Q: What does r2SCAN give for InGa6P4Sb3 in Cm?
A: The shortest P–X distance (X in the first shell) is 2.351 Å and the distance from phosphorus to the furthest atom in its first coordination sphere is 2.565 Å.

Q: What does PET-OMAD-S (machine-learned potential) give for ordered Zn0.2Cd0.8Se in I-4?
A: The bulk modulus B0 is 54 GPa.

Task: estimate the rev-vdW-DF2 result for MgV2O2F8 in C2/m (+2% biaxial strain in (001), no Poisson relaxation).
Answer: E_strain 1.715 meV/atom and average in-plane stress (tensile positive) 1.614 GPa

Task: estimate the LDA result for BaS in Pm-3m (P = 3 GPa) (remark: doubtful).
Answer: harmonic mean of the directional hole effective masses 0.423 m_e

Q: What does HSE06+D3 give for C6H3F3 in C2/c?
A: The a is 8.131 Å, the unit-cell edge length b is 10.77 Å, the c lattice constant is 7.382 Å, the density is 1.653 g cm⁻³, the average nearest-neighbor distance is 1.211 Å and the angle β between the conventional lattice vectors a and c is 124.8 deg.
As measured, it has a = 7.424, b = 11.59, c = 7.047 Å (single crystal, 233 K, single-crystal X-ray diffraction, on the paper's own axes).

Task: estimate the r²SCAN+rVV10 result for Co2NiCu2Al5 in Cm.
Answer: ΔEf -0.3 eV atom⁻¹

Q: What does LDA give for CoCu3 in Cmcm (ferromagnetic alignment)?
A: The cell volume per atom is 11 Å³/atom.

Q: What does mBEEF give for HfIrSn in Pnma?
A: The cell volume per atom is 19 Å³/atom.